Computed values

revPBE+D3 gives cubic perovskite EuTiO<sub>3</sub> a C<sub>33</sub> of 344 GPa, a C<sub>44</sub> of 95.2 GPa and a C<sub>66</sub> of 95.2 GPa. When it is measured, the C44 is 116.3 GPa (cubic perovskite, single crystal, 288 K, resonant ultrasound spectroscopy).